{"formula": "(20-1) CuHf2Ge2 surface", "sg": "C2/m", "xc": "r2SCAN", "work function [eV]": 4.5}
{"formula": "cobalt metaphosphate (CoP2O6)", "sg": "C2/c", "xc": "r²SCAN+U", "mean free path at which the normalized cumulative κph reaches 0.5 at room temperature in r²SCAN+U BTE calculations [nm]": 5.8, "four-phonon contribution to the total scattering rate of heat-carrying phonons at room temperature (BTE, r2SCAN+U) [%]": 32.1}
{"formula": "MnMgGe2O6", "sg": "R3", "xc": "HSE06, on the structure from r²SCAN+U", "optical permittivity ε_opt": 3.58}
{"formula": "ScInO3", "sg": "P63cm", "case": "temperature: 300", "xc": "PBEsol", "phonon contribution to the thermal conductivity along c at room temperature (Peierls–Boltzmann equation, GGA-PBEsol) [W/(m K)]": 3.08}
{"formula": "InNi2BiO6", "sg": "R3", "xc": "r2SCAN", "mean atomic volume [Å3/atom]": 11}
{"formula": "Mg2TiO2(BO3)", "sg": "Pbam", "case": "gap: own, wavelength: 193, period: 100, width: 30, height: 150", "xc": "Meep, on r²SCAN", "wire-grid polarizer extinction ratio at 193 nm [dB]": 10.4, "wire-grid transmittance T at λ = 193 nm [%]": 54}
{"formula": "double perovskite OsFeCa2O6", "sg": "P2_1/c", "case": "gap: HSE06", "xc": "an index that was given by hand", "remark": "with an index that was given by hand", "best focus (BF) difference between two pitches on the photomask [nm]": 19.1, "layer thickness d (OD = 3, λ = 193 nm) [nm]": 108, "contrast for dense lines and spaces on the mask [%]": 100, "thin-film refractive index (n) at λ = 193 nm": 4.20}
{"formula": "Ga2GeTe", "sg": "P-4m2", "xc": "HSE06", "computed minimum vertical gap between the valence and conduction bands [eV]": 1.19}
{"formula": "(0001) Ge5Te6 surface", "sg": "R-3", "xc": "r2SCAN", "surface energy σ [J m-2]": 0.1}
{"formula": "wurtzite-derived Mg2SbN3", "sg": "Cmc21", "xc": "r2SCAN", "κL along c at room temperature (r2SCAN-BTE) [W/(m K)]": 47.82}
{"formula": "ZnCu2SiTe2S2", "sg": "Fmm2", "case": "temperature: 300", "xc": "Boltzmann equation in r²SCAN", "isotropic average of the lattice thermal conductivity tensor at room temperature (Boltzmann transport, r2SCAN meta-GGA) [W/(m K)]": 4.83, "lattice thermal conductivity along the least conductive direction at room temperature (r2SCAN) [W/(m K)]": 4.06, "κL,max/κL,min (r2SCAN, 300 K)": 1.37, "mode-averaged phonon linewidth normalized by frequency at room temperature with the r2SCAN meta-GGA [%]": 2.8, "proportion of κL due to wave-like phonon tunnelling at room temperature (Boltzmann equation, r2SCAN) [%]": 1.89}
{"formula": "CuV2O6", "sg": "P-1", "xc": "r²SCAN+U", "remark": "the magnetic order is undecided", "magnetization M [μB/atom]": 0.1}
{"formula": "TiSrTeO6", "sg": "P312", "xc": "r2SCAN", "ion-clamped dielectric constant (r²SCAN)": 3.74}
{"formula": "pyrochlore yttrium hafnate", "sg": "Fd-3m", "xc": "strained cells' stresses (r²SCAN)", "longitudinal elastic modulus (AMSET input) [GPa]": 320}
{"formula": "Y3LiTe4", "sg": "R-3m", "xc": "r²SCAN+rVV10", "magnetization M [μB/atom]": 0.0}
{"formula": "rhombohedral yttrium oxyfluoride", "sg": "R-3m", "xc": "AMSET (on r²SCAN's bands)", "μn (photodiode) [cm2/V·s]": 14.2, "mobility μp of holes in the photodiode material [cm2/V·s]": 5.0}
{"formula": "potassium sulfite (K2SO3)", "sg": "P-3m1", "xc": "perturbation theory (r²SCAN)", "optical dielectric constant (AMSET input)": 2.4}
{"formula": "stannite-type copper magnesium tin sulfide", "xc": "r²SCAN+rVV10", "frequency of the lowest Γ-point optical mode [cm^-1]": 73, "top of the phonon spectrum at Γ with the LO–TO correction applied [cm^-1]": 378, "highest principal value of the static permittivity tensor ε(0)": 10.0}
{"formula": "Mo4Ti", "sg": "R-3m", "xc": "phonons alone in r²SCAN, at 300 K", "electron mean free path at room temperature [nm]": 15.1, "phonon-limited electrical resistivity at room temperature [micro-ohm cm]": 7.56}
{"formula": "Ni5SrP2", "sg": "R-3m", "xc": "r2SCAN", "ρ [g cm⁻³]": 6.62, "energy relative to competing phases [meV atom⁻¹]": 78, "atomization energy per atom [eV atom⁻¹]": 4.52, "DOS at the Fermi level [per eV per atom]": 0.68}
{"formula": "BaCuCl3", "sg": "P21/c", "xc": "perturbation theory (r²SCAN)", "optical dielectric constant (AMSET input)": 3.4}
{"formula": "Zn2CdTe3", "sg": "Imm2", "xc": "HSEsol", "remark": "without LO-TO splitting", "highest-frequency Γ mode without LO–TO splitting [cm^-1]": 184}
{"formula": "ScPdSi", "sg": "Pnma", "observed": "band gap = 0 eV (a metal, no gap)", "xc": "r2SCAN", "computed Eg [eV]": 0.0}
{"formula": "CdMg2S3", "sg": "Cmc2_1", "xc": "r²SCAN+rVV10", "frequency of the lowest Γ-point optical mode [cm^-1]": 58, "top of the phonon spectrum at Γ with the LO–TO correction applied [cm^-1]": 414}
{"formula": "ZnIrSc6O", "sg": "F-43m", "xc": "r2SCAN", "magnetization M [μB/atom]": 0.1}
{"formula": "GdIr", "sg": "Cmcm", "case": "(111) surface", "xc": "r2SCAN", "surface energy σ [J m-2]": 1.2}
{"formula": "Rb5GdMo4O16", "sg": "P2/m", "xc": "r²SCAN+U", "mean free path at which the normalized cumulative κph reaches 0.5 at room temperature in r²SCAN+U BTE calculations [nm]": 3.9, "four-phonon contribution to the total scattering rate of heat-carrying phonons at room temperature (BTE, r2SCAN+U) [%]": 33.7, "fraction of bulk lattice thermal conductivity retained at a grain size of 50 nm (300 K, r2SCAN+U) [%]": 92.5}
{"formula": "Zn2CdSrO4", "sg": "I-42m", "xc": "r2SCAN", "magnetization M [μB/atom]": 0.0}
{"formula": "Sn2InS4", "sg": "C2/m", "xc": "r²SCAN+rVV10", "bulk modulus B [GPa]": 36}
{"formula": "WZr3N6", "sg": "Cmc2_1", "xc": "r²SCAN+rVV10", "heat of formation [eV atom⁻¹]": -1.5}
{"formula": "NbMoC", "sg": "Fdd2", "xc": "r²SCAN+rVV10", "heat of formation [eV atom⁻¹]": -0.4}
{"formula": "HgTe", "sg": "F-43m", "xc": "Boltzmann equation in r²SCAN+rVV10", "mean ratio of phonon line width to phonon frequency at room temperature (DFT-BTE, r2SCAN) [%]": 10.82}